Calculated properties

AlB₇N₈ (Imm2) by LDA -> average volume per atom 9.2 Å3/atom
Ba2BiTaO6 (Amm2), started as Cm by MACE-MPA-0+D3(BJ) (machine-learned potential) -> average volume per atom 16.8 Å3/atom
A15 Nb₃Ge, biaxial ε∥ = -1%, (110) plane by LDA -> average volume per atom 16.0 Å3/atom; vs measured: unstrained Nb3Ge (Pm-3n): volume = 17.25 Å³/atom (diffraction)
PtPdNi₂Si₄ (Pm), biaxial ε∥ = +1.6%, (001) plane by PET-OMat-S (machine-learned potential) -> average volume per atom 13.9 Å3/atom
MoAlGe (P3₂12) by CHGNet 0.3.0 (machine-learned potential) -> average volume per atom 15.3 Å3/atom
BaRu₂As₂ (I4/mmm), at p = 20 GPa by MACE-MPA-0 (machine-learned potential) -> average volume per atom 18.2 Å3/atom
TiOF (R3̄m), biaxial ε∥ = +0.5%, (0001) plane by GGA-PBEsol -> average volume per atom 9.9 Å3/atom
CsCl-type LiHg by rVV10 -> average volume per atom 19.1 Å3/atom; vs measured: volume = 17.76 Å³/atom (diffraction)